Simulation summary

compound  space group  functional  remark  formation energy from the elements [eV per atom]  experimental value
trigonal GaYSb2  P3m1, no. 156  DFT (PBE)  -  -0.3  -
BaSrHf2O6  P4/mmm  r2SCAN meta-GGA  -  -3.7  -
TiCoNiSi6  P3m1  DFT (PBEsol)  -  -0.5  -
Mg3ZnO4  P-6m2  DFT (PBE)  -  -2.4  -
Ge2SiC  Cm  MACE-MPA-0 (machine-learned potential)  -  0.4  -
CsCl-type HfRu  -  AM05  -  -0.8  formation enthalpy -184 kJ/mol (by calorimetry)
hexagonal WMo2ReS8  P-6m2, no. 187  PET-OMat-S (machine-learned potential)  doubtful: it includes the strain energy of another functional's geometry  -0.7  -
tetragonal PrCo9Ge2  I4_1/amd, no. 141  DFT (PBE)  -  -0.1  -